Simulation summary

r2SCAN run on tetragonal Ga2InIr3 [P4/mmm, no. 123] finished: Vzz(In) = -5.41 ×10²¹ V/m², (Vxx − Vyy)/Vzz at the In site = 0.00, abs(CQ) for In = 101 MHz, In NQR frequency ν_NQR (highest line) = 16.8 MHz, Vzz(Ga) = -0.88 ×10²¹ V/m², (Vxx − Vyy)/Vzz at the Ga site = 0.00
r2SCAN run on cubic Rh2CaO4 [Fd-3m, no. 227] finished: Vzz(Ca) = 0.00 ×10²¹ V/m², Vzz(Rh) = -1.26 ×10²¹ V/m², (Vxx − Vyy)/Vzz at the Rh site = 0.00, Vzz(O) = -5.66 ×10²¹ V/m², (Vxx − Vyy)/Vzz at the O site = 0.00, abs(CQ) for O = 3.51 MHz
r2SCAN run on tetragonal ULi2NaS4 [I-4m2, no. 119] finished: Vzz(Na) = 0.42 ×10²¹ V/m², (Vxx − Vyy)/Vzz at the Na site = 0.00, abs(CQ) for Na = 1.05 MHz, Na NQR frequency ν_NQR (highest line) = 0.526 MHz
r2SCAN+U run on monoclinic U3Na9Si4O20F2 [P2/m, no. 10] finished: Vzz(Si) = 2.58 ×10²¹ V/m², (Vxx − Vyy)/Vzz at the Si site = 0.52, Vzz(F) = 1.95 ×10²¹ V/m², (Vxx − Vyy)/Vzz at the F site = 0.14
r2SCAN run on tetragonal Pt2Zr2La [I4/mmm, no. 139] finished: Vzz(La) = 8.54 ×10²¹ V/m², (Vxx − Vyy)/Vzz at the La site = 0.00, abs(CQ) for La = 42.5 MHz, La NQR frequency ν_NQR (highest line) = 9.11 MHz, Vzz(Zr) = 7.53 ×10²¹ V/m², (Vxx − Vyy)/Vzz at the Zr site = 0.00
r2SCAN run on monoclinic Rb2Fr3IO6 [C2/m, no. 12] finished: Vzz(Rb) = 12.0 ×10²¹ V/m², (Vxx − Vyy)/Vzz at the Rb site = 0.17, abs(CQ) for Rb = 38.7 MHz, Rb NQR frequency ν_NQR (highest line) = 19.4 MHz, Vzz(I) = 1.92 ×10²¹ V/m², (Vxx − Vyy)/Vzz at the I site = 0.09
r2SCAN run on rhombohedral Rh9Y2Ca [R-3m, no. 166] finished: Vzz(Ca) = 2.55 ×10²¹ V/m², (Vxx − Vyy)/Vzz at the Ca site = 0.00, abs(CQ) for Ca = 2.52 MHz, Ca NQR frequency ν_NQR (highest line) = 0.540 MHz, Vzz(Y) = 2.87 ×10²¹ V/m², (Vxx − Vyy)/Vzz at the Y site = 0.00
r2SCAN run on tetragonal Ag5LaSr4 [P4/mmm, no. 123] finished: Vzz(La) = 1.04 ×10²¹ V/m², (Vxx − Vyy)/Vzz at the La site = 0.00, abs(CQ) for La = 5.19 MHz, La NQR frequency ν_NQR (highest line) = 1.11 MHz
r2SCAN run on MgPd2In6 [C2/m] finished: Vzz(Mg) = 2.33 ×10²¹ V/m², (Vxx − Vyy)/Vzz at the Mg site = 0.54, abs(CQ) for Mg = 11.2 MHz, Mg NQR frequency ν_NQR (highest line) = 3.21 MHz, Vzz(Pd) = -1.97 ×10²¹ V/m², (Vxx − Vyy)/Vzz at the Pd site = 0.78
r2SCAN run on trigonal IrYLaO6 [P-31c, no. 163] finished: Vzz(O) = 7.84 ×10²¹ V/m², (Vxx − Vyy)/Vzz at the O site = 0.02, abs(CQ) for O = 4.86 MHz, O NQR frequency ν_NQR (highest line) = 1.46 MHz
r2SCAN run on Au5Al [C2/m] finished: Vzz(Al) = 1.10 ×10²¹ V/m², (Vxx − Vyy)/Vzz at the Al site = 0.46, abs(CQ) for Al = 3.91 MHz, Al NQR frequency ν_NQR (highest line) = 1.13 MHz
r2SCAN run on Sc4AuS2 [Cmcm] finished: Vzz(S) = 0.41 ×10²¹ V/m², (Vxx − Vyy)/Vzz at the S site = 0.44, abs(CQ) for S = 0.685 MHz, S NQR frequency ν_NQR (highest line) = 0.354 MHz
r2SCAN run on rhombohedral TiBaO3 finished: Vzz(Ba) = 0.51 ×10²¹ V/m², (Vxx − Vyy)/Vzz at the Ba site = 0.00, abs(CQ) for Ba = 2.90 MHz, Ba NQR frequency ν_NQR (highest line) = 1.45 MHz, Vzz(Ti) = 1.33 ×10²¹ V/m², (Vxx − Vyy)/Vzz at the Ti site = 0.00 [lab value: TiBaO3 (P4mm): quadrupole coupling = 2.8 MHz (for Ba, for ¹³⁷Ba, at room temperature)]
r2SCAN run on BaSrPt2 [P-6m2] finished: Vzz(Ba) = 10.8 ×10²¹ V/m², (Vxx − Vyy)/Vzz at the Ba site = 0.00, abs(CQ) for Ba = 61.9 MHz, Ba NQR frequency ν_NQR (highest line) = 30.9 MHz, Vzz(Sr) = 6.61 ×10²¹ V/m², (Vxx − Vyy)/Vzz at the Sr site = 0.00
r2SCAN run on CaScS2F [P4/nmm] finished: Vzz(Ca) = 0.84 ×10²¹ V/m², (Vxx − Vyy)/Vzz at the Ca site = 0.00, abs(CQ) for Ca = 0.829 MHz, Ca NQR frequency ν_NQR (highest line) = 0.178 MHz, Vzz(Sc) = -5.50 ×10²¹ V/m², (Vxx − Vyy)/Vzz at the Sc site = 0.00
r2SCAN run on tetragonal SnNbLa [P4/nmm, no. 129] finished: Vzz(La) = -2.05 ×10²¹ V/m², (Vxx − Vyy)/Vzz at the La site = 0.00, abs(CQ) for La = 10.2 MHz, La NQR frequency ν_NQR (highest line) = 2.19 MHz, Vzz(Nb) = 1.29 ×10²¹ V/m², (Vxx − Vyy)/Vzz at the Nb site = 0.00